Calculated properties

orthorhombic AlB₃N₄ [Pmm2] | DFT-LDA | calculated smallest direct gap: 2.576 eV
MoSTe [R3m] | HSE06@PBE | calculated smallest direct gap: 2.038 eV
orthorhombic MgGaAlO₄ [Imma], +1.5% biaxial strain parallel to (001) | AM05 | calculated smallest direct gap: 3.770 eV
tetragonal K₂TaNbO₆ [P4mm], -2% biaxial strain parallel to (001) | r2SCAN meta-GGA | calculated smallest direct gap: 2.971 eV
tetragonal hafnium oxide, +2% biaxial strain parallel to (001) | HSE06@PBE | calculated smallest direct gap: 6.242 eV; vs measured: unstrained HfO2 (monoclinic, P21/c): smallest direct gap 5.61 eV (powder, 300 K, diffuse reflectance)
ZnCd3S4 [Cm] | HSE06@PBE | calculated smallest direct gap: 2.292 eV
rhombohedral ordered Ti₀.₅Zr₀.₅O₂ [R3̄m], external pressure of 6 GPa | LAK | calculated smallest direct gap: 2.454 eV; vs measured: Ti0.5Zr0.5O2 (alloy, Pbcn) at ambient pressure: band gap 3.65 eV (diffuse reflectance at room temperature)
MgPbSSe [R3m] | PBE0 | calculated smallest direct gap: 2.362 eV
trigonal InGa₃Se₃S [P3m1], +1.6% biaxial strain parallel to (0001) | HSE06@PBE | calculated smallest direct gap: 1.013 eV
rhombohedral barium titanate, -1.2% biaxial strain parallel to (0001) | DFT (PBE) | calculated smallest direct gap: 2.823 eV; vs measured: unstrained BaTiO3 (tetragonal, P4mm): smallest direct gap 3.05 eV (single crystal, 298 K, from k^2 extrapolation, optical absorption edge)
monoclinic ordered ZnS₀.₅Se₀.₅ [Cm] | MS2 | calculated smallest direct gap: 2.063 eV
scheelite-type NaO4I [I41/a], +3% biaxial strain in the (001) plane | GW (G₀W₀@PBE) | calculated smallest direct gap: 4.450 eV
tetragonal yttrium tantalate (YTaO₄) [P4̄m2] | HSE06+D3(BJ)-ATM | calculated smallest direct gap: 4.349 eV; vs measured: YTaO4 (C2/c): band gap 5.0 eV (transmittance)
K4ZnBiAs [R3m] | HSE06@PBE | calculated smallest direct gap: 0.992 eV
KLiTa2O6 [Amm2] | HSE06@PBE | calculated smallest direct gap: 4.601 eV
WMoS2Se2 [Pm], +1.5% biaxial strain in the (001) plane | PBE0@PBE | calculated smallest direct gap: 2.465 eV; vs measured: WMoS2Se2 (alloy, P63/mmc): optical gap 1.74 eV (nanostructure, UV-Vis absorbance)